Computed values

| crystal | symmetry | system | measured | method | remark | result |
|---|---|---|---|---|---|---|
| Pt4SnGe3Te4 | R3 | - | - | r2SCAN+rVV10 | - | volume per atom 21.2 A^3/atom |
| NaCl-type germanium monoarsenide | - | - | - | G0W0 from r2SCAN | - | inelastic lifetime τ of 2 eV electrons in the G0W0 approximation 16.7 fs; λ_IMFP of electrons at an energy of 2 eV (G0W0) 20.3 nm; λ_IMFP of electrons at an energy of 5 eV (G0W0) 4.9 nm; quasihole lifetime at 2 eV from one-shot GW 6.8 fs; hole λ_inel (2 eV, G₀W₀) 8.5 nm |
| Na2N2O3 | P-1 | gap: G0W0 | - | G0W0 from r2SCAN | - | theoretical lowest direct QP bandgap (G0W0, before subtracting the exciton binding energy) 6.30 eV |
| SrCa3Cl8 | Pm-3m | (111) surface | - | r2SCAN | - | E_surf 0.21 J m⁻² |
| CsSn3BiSb2 | Pnma, no. 62 | temperature: 300 | - | r2SCAN | - | c-axis lattice thermal conductivity at room temperature from the Boltzmann transport equation with r2SCAN 0.19 W/m-K |
| BeZnSn2As4 | I-4, no. 82 | - | - | r2SCAN | - | shear modulus μ 41 GPa; Young's modulus of elasticity 101 GPa |
| Rb2Si4O9 | P21/m, no. 11 | - | - | r2SCAN | - | total magnetic moment per atom 0.00 μ_B/atom |
| CdTiSnS4Cl2 | P3m1, no. 156 | (0001) facet, alternate slab termination | - | r2SCAN+rVV10 | - | E_surf 0.13 J m⁻² |
| BaPbHf2(BO3)4 | P-1, no. 2 | - | - | HSE06 | - | theoretical E_g (with SOC) 5.02 eV |
| ordered Na0.2Li0.8F | R-3m, no. 166 | - | - | r2SCAN, Reuss's bound at 300 K | - | r2SCAN Reuss-averaged bulk modulus at room temperature 60.1 GPa |
| Cr2AlGe3 | C2, no. 5 | (130) facet | - | r2SCAN | - | E_surf 0.86 J m⁻² |
| BNH | Cm, no. 8 | - | - | r2SCAN+D4 | - | ρ_calc 1.60 g/cm³ |
| Sr2AlIrO6 | Fm-3m | - | - | r2SCAN | - | principal plasma energy ratio ħω_p,mid/ħω_p,max 1; solar-weighted absorptance of a planar surface 66 %; visible light transmission (VLT) at 200 nm film thickness 25 %; −Re(ε)/Im(ε) at a wavelength of 555 nm 0.00; optical reflectivity at a wavelength of 555 nm 12 % |
| YWN3 | C2/c, no. 15 | - | - | HSE06 | - | theoretical bandgap energy 3.35 eV |
| SrBiFeTiO6 | Pc | (010) surface | - | r2SCAN | - | E_surf 1.30 J m⁻² |
| CsWOF6 | Cm, no. 8 | (010) facet | - | r2SCAN+rVV10 | - | E_surf 0.19 J m⁻² |
| Ga2Si2O7 | C2/c | - | - | r2SCAN | - | total magnetic moment per atom 0.00 μ_B/atom |
| arsenic(III) telluride | P21/c, no. 14 | - | band gap 1.0 eV | HSE06 | - | theoretical bandgap energy 0.96 eV |
| NaSmW2O8 | I-4 | - | - | HSE06 | 4f levels left out | theoretical bandgap energy 5.51 eV |
| CuBe2CoO4 | R3m, no. 160 | - | - | r2SCAN+U | - | theoretical bandgap energy 2.36 eV |
| MoGeSi | P3212, no. 153 | - | - | r2SCAN | - | volume per atom 14.2 A^3/atom |
| IrPdIn2 | P21, no. 4 | - | - | Meep, on r2SCAN+rVV10 | - | dense-line contrast of the mask 95.4 %; mask-induced best-focus difference between two pitches 6.4 nm |
| BaHo2PtO5 | Pnma, no. 62 | - | - | r2SCAN | - | volume per atom 14.4 A^3/atom |
| AgSbTe3 | R3m | - | - | r2SCAN+D4 | - | shear modulus μ 17 GPa; Young's modulus of elasticity 46 GPa |
| MgGe4Se2 | R-3m, no. 166 | - | - | HSE06+D3 | - | total magnetic moment per atom 0.00 μ_B/atom |
| InSbTe3 | R3m | - | - | r2SCAN | - | total magnetic moment per atom 0.00 μ_B/atom |
| Ti5Ge2N8 | Cmmm | (310) surface | - | r2SCAN | - | E_surf 1.51 J m⁻² |
| Ti5Ge3 | P63/mcm, no. 193 | - | volume 16.06 Å³/atom (diffraction) | r2SCAN | - | volume per atom 16.0 A^3/atom |
| Zr4O5N2 | P1, no. 1 | (010) facet | - | r2SCAN | - | E_surf 1.28 J m⁻² |
| LiBeSb | P63mc, no. 186 | (21-30) facet | - | r2SCAN+rVV10 | - | E_surf 0.85 J m⁻² |
| WZ aluminium arsenide | - | - | AlAs (phase not stated): electronic permittivity 8.16 (printed as refractive index squared) | HSEsol | - | high-frequency dielectric constant ε_∞ 8.20; frequency of the softest optical mode at the Brillouin-zone center 73 cm-1; highest phonon frequency at Γ with the non-analytical term correction 405 cm-1 |
| Zr3AlN | Cmcm | - | - | r2SCAN | - | mean imaginary relative permittivity ε″ due to interband transitions in the 800–2500 nm range 21.3; average 700–1350 nm optical absorption per particle volume for a small spherical nanoparticle in water 6.1 μm² per μm³; average 400–700 nm optical absorption per particle volume for a small spherical nanoparticle in water 15.8 μm² per μm³ |